{"compound": "Fe2Ni", "space_group": "No. 164", "method": "LDA", "magnetic moment per atom [Bohr magnetons per atom]": 0.00}
{"compound": "Ti5NbN6", "space_group": "P-3m1", "system": "+2.25% uniaxial strain along [1-100]", "method": "GFN1-xTB (tight binding)", "ΔE vs. the undeformed cell [meV atom⁻¹]": 4.466, "stress along the uniaxial loading direction (positive for tension) [GPa]": 6.575}
{"compound": "SnPbZrNbO6", "space_group": "No. 44", "method": "optB88-vdW", "density of states within about 0.2 eV of the Fermi energy [states/eV per atom]": 0.252}
{"compound": "W5Mo2", "space_group": "No. 12", "method": "PBE", "mean atomic volume [Å^3/atom]": 16.1}
{"compound": "Ag2Sc2TeSe3", "space_group": "Fmm2", "system": "on the lattice of Ag2In2TeSe3", "method": "r2SCAN", "bulk modulus K [GPa]": 45}
{"compound": "ordered AuGa0.5Al0.5S2", "space_group": "No. 82", "system": "pressurized to 1.5 GPa", "method": "HSE06@PBE", "calculated electronic band gap [eV]": 1.27}
{"compound": "Ruddlesden-Popper distrontium titanate", "space_group": "No. 139", "system": "+1.5% isotropic strain within the (100) plane", "experiment": "unstrained Sr2TiO4 (I4/mmm): highest zone-centre phonon 578 cm⁻¹ (powder, Raman)", "method": "PET-MAD-S 1.6+D3(BJ) (machine-learned potential)", "remark": "without LO-TO splitting", "highest Γ-point phonon frequency [1/cm]": 554}
{"compound": "cubic antiperovskite Na3OI", "system": "+1.2% isotropic strain within the (001) plane", "method": "RPBE", "ΔE vs. the undeformed cell [meV atom⁻¹]": 0.938, "average of the two in-plane principal stresses (tension taken as positive) [GPa]": 0.565}
{"compound": "K4Au6S5", "space_group": "No. 157", "method": "PET-OMat-S (machine-learned potential)", "bulk modulus K [GPa]": 8}
{"compound": "Na2Ni3VO8", "space_group": "No. 7", "method": "PBE+U", "magnetic moment per atom [Bohr magnetons per atom]": 0.21}
{"compound": "YSc2InN4", "space_group": "I-4m2", "method": "HSEsol", "calculated lowest direct bandgap [eV]": 1.792}
{"compound": "Fe2InO4", "space_group": "R-3m", "system": "spins ferromagnetic", "method": "PBEsol", "mean atomic volume [Å^3/atom]": 11.8}
{"compound": "α-trigermanium tetranitride", "system": "+1.5% isotropic strain within the (0001) plane", "method": "LDA", "average of the two in-plane principal stresses (tension taken as positive) [GPa]": 5.412}
{"compound": "Mn3Sn", "space_group": "No. 139", "system": "+3.6% isotropic strain within the (001) plane", "method": "PBEsol", "magnetic moment per atom [Bohr magnetons per atom]": 0.22}
{"compound": "Eu2TiNi3", "space_group": "P-3", "method": "PBE+U", "mean atomic volume [Å^3/atom]": 20.6}
{"compound": "Pb2HfSnS6", "space_group": "No. 25", "method": "LDA", "remark": "doubtful: it includes the strain energy of another functional's geometry", "E_f [eV per atom]": -0.76}
{"compound": "In4PAs3", "space_group": "P-43m", "method": "PBEsol", "remark": "without LO-TO splitting", "highest Γ-point phonon frequency [1/cm]": 293}
{"compound": "LuHf2TaO8", "space_group": "No. 82", "method": "MACE-MPA-0 (machine-learned potential)", "remark": "without LO-TO splitting", "highest Γ-point phonon frequency [1/cm]": 783}
{"compound": "ordered In0.5Ga0.5Sb", "space_group": "No. 156", "system": "-1% isotropic strain within the (0001) plane", "method": "PBEsol", "ΔE vs. the undeformed cell [meV atom⁻¹]": 2.037, "average of the two in-plane principal stresses (tension taken as positive) [GPa]": -1.008}
{"compound": "LaIrGe", "space_group": "I41md", "system": "-0.8% uniaxial strain along [001]", "method": "r2SCAN", "a-axis lattice constant [angstrom]": 4.395, "lattice constant c [angstrom]": 14.09, "theoretical density [g/cm³]": 9.851, "average nearest-neighbor distance [angstrom]": 2.660, "d_min(Ir–first shell) [angstrom]": 2.445, "longest Ir bond length in the first coordination shell [angstrom]": 2.452}
{"compound": "gamma-trisilicon tetranitride", "space_group": "No. 227", "system": "pressurized to 20 GPa", "method": "r2SCAN", "remark": "doubtful: it includes the strain energy of another functional's geometry", "enthalpy with the I-43d phase taken as zero [meV atom⁻¹]": -84.33}
{"compound": "HfCl4 (hafnium(IV) chloride)", "space_group": "No. 13", "system": "shear strain of +4.5% between the [010] and [001] directions", "method": "HSE06@PBE", "calculated electronic band gap [eV]": 5.36}
{"compound": "ordered AgAl0.5Ga0.5S2", "space_group": "No. 82", "method": "PBEsol", "directionally averaged hole effective mass (harmonic mean) [m₀]": 0.525, "shear modulus (VRH average) [GPa]": 21.52, "VRH-averaged elastic modulus E [GPa]": 58.84, "elastic modulus C11 [GPa]": 94.97, "elastic modulus C12 [GPa]": 65.81}
{"compound": "CdZnHg2Te4", "space_group": "P-42m", "system": "+3% uniaxial strain along [001], other dimensions held", "method": "LDA", "lowest zone-center optical phonon frequency (negative if imaginary) [1/cm]": 24.90}